First-principles data

Ru7Nb5WTi (Amm2, #38)
functional: DFT-PBE
volume: 16 Å³ per atom

antifluorite lithium telluride, at 2 GPa
functional: PW91
electron effective mass: 0.35 electron masses

ordered Sc$_{0.25}$Ga$_{0.25}$Al$_{0.5}$N (Pm, No. 6)
functional: PET-MAD-S 1.6 (machine-learned potential)
remark: without LO-TO splitting
highest zone-center phonon: 742 cm⁻¹

cristobalite-type BAsO4 (I-4)
functional: HSE06@PBE
calculated band gap: 6.5 eV

BaInBi (P63/mmc)
functional: WC
remark: without LO-TO splitting
highest zone-center phonon: 118 cm⁻¹

H$_{2}$CdGeO$_{4}$ (Pm, No. 6), -2% biaxial strain in the (001) plane
functional: DFT-r2SCAN
electron effective mass: 0.28 electron masses

Ni$_{3}$Fe (R$\bar{3}$m, No. 166), -1.5% biaxial strain in the (0001) plane
functional: DFT-PBE
magnetic moment: 1.0 μB per atom
observed: unstrained Ni3Fe (Cu3Au type, Pm-3m): saturation moment per atom 1.2 μB (ordered, approximate)

Cd (Fm-3m)
functional: DFT-PBEsol
volume: 21 Å³ per atom
observed: Cd (P63/mmc): volume 21.59 Å³/atom (diffraction)

hafnium silicate (HfSiO$_{4}$) (P2$_{1}$, No. 4), -2% biaxial strain in the (001) plane
functional: B3LYP+D3(BJ)
calculated smallest direct gap: 6.590 eV

Ag$_{2}$InSb (Pmma, No. 51)
functional: DFT (LDA)
volume: 22 Å³ per atom

AuAg$_{2}$Cd (Fm$\bar{3}$m, No. 225)
functional: PET-OMAD-S (machine-learned potential)
remark: without LO-TO splitting
highest zone-center phonon: 150 cm⁻¹

ordered Hg$_{0.5}$Zn$_{0.5}$S (Cm, No. 8), -0.8% biaxial strain in the (001) plane
functional: DFT-r2SCAN
electron effective mass: 0.11 electron masses

PbSrSn$_{2}$O$_{6}$ (P$\bar{6}$m2, No. 187)
functional: LAK
calculated smallest direct gap: 3.184 eV

NaRu$_{3}$Si$_{2}$ (P6/mmm, No. 191)
functional: PW91
magnetic moment: 0.2 μB per atom

ordered GaP$_{0.6}$As$_{0.4}$ (Cm, No. 8)
functional: PET-OMat-S (machine-learned potential)
formation energy: -0.4 eV per atom

ordered AgCuSe$_{0.5}$Te$_{0.5}$ (P4mm, No. 99)
functional: DFT-r2SCAN
density of states within about 0.2 eV of the Fermi level: 0.067 states/eV per atom

Hf2Se3S, sheet, -0.8% uniaxial strain along a shortest lattice vector
functional: DFT-PBEsol
transverse strain in the plane: 0.153 %

AgCl6Cs2In (P4/mmm, tetragonal)
functional: DFT-PBEsol
density: 4.086 g/cm³
mean distance to the nearest neighbour: 2.736 Å
lattice constant a: 5.183 Å
lattice constant c: 10.61 Å
mean distance from the In site to its 6 nearest neighbours: 2.548 Å

ordered Mg$_{0.25}$Cd$_{0.25}$Zn$_{0.5}$S (P3m1, No. 156), +2% biaxial strain in the (0001) plane, other dimensions held
functional: PBEsol+D3(BJ)
calculated band gap: 1.5 eV

Ba$_{2}$BiNbO$_{6}$ (Pmm2, No. 25)
functional: DFT-PBE
remark: doubtful
electron effective mass: 1.54 electron masses

TaTiSi$_{2}$ (Cmmm, No. 65)
functional: LDA (VWN)
density of states within about 0.2 eV of the Fermi level: 0.531 states/eV per atom
mean Fermi velocity: 4.381 10⁵ m/s

ordered Ga$_{2}$S$_{1.5}$Te$_{1.5}$ (Immm, No. 71)
functional: DFT (LDA)
density of states within about 0.2 eV of the Fermi level: 0.395 states/eV per atom

InGa3N3As (P3m1)
functional: GFN1-xTB (tight binding)
elastic constant C44: 24.98 GPa
Poisson's ratio (Hill average): 0.327
Vickers hardness (empirical estimate): 4.639 GPa
longitudinal speed of sound in a polycrystal: 4.620 km/s
transverse speed of sound in a polycrystal: 2.344 km/s
elastic Debye temperature: 308.1 K

TaGe (P6$_{3}$/mmc, No. 194)
functional: DFT (LDA)
density of states within about 0.2 eV of the Fermi level: 0.849 states/eV per atom
mean Fermi velocity: 4.042 10⁵ m/s